DFT results

Task: estimate the hybrid DFT (HSE06) result for Hf2Pd3Ag in P4mm (-0.5% uniaxial strain parallel to [001]).
Answer: density of states within about 0.2 eV of the Fermi level 0.270 states/eV per atom, energy relative to the unstrained cell 0.248 meV/atom and uniaxial stress, positive in tension -0.975 GPa

Task: estimate the DFT-PBEsol result for rock-salt niobium carbide.
Answer: density of states within about 0.2 eV of the Fermi level 0.359 states/eV per atom and mean Fermi velocity 8.190 10⁵ m/s

Q: What does BEEF-vdW give for dhcp palladium in P63/mmc (remark: doubtful)?
A: The density of states within about 0.2 eV of the Fermi level is 2.372 states/eV per atom.

Q: What does optB88-vdW give for Co2FeAl in Fm-3m (+0.75% uniaxial strain parallel to [111])?
A: The density of states within about 0.2 eV of the Fermi level is 0.286 states/eV per atom, the mean Fermi velocity is 5.928 10⁵ m/s, the spin polarisation near the Fermi level is 49.80 %, the largest spin moment on one atom is 2.698 μB, the energy relative to the unstrained cell is 0.606 meV/atom and the uniaxial stress, positive in tension is 2.343 GPa.
In experiments on CoFe0.5Al0.5 (Pm-3m), the ordered moment is 2.68 μB (film, 10 nm, for Fe, 300 K, XMCD sum rules).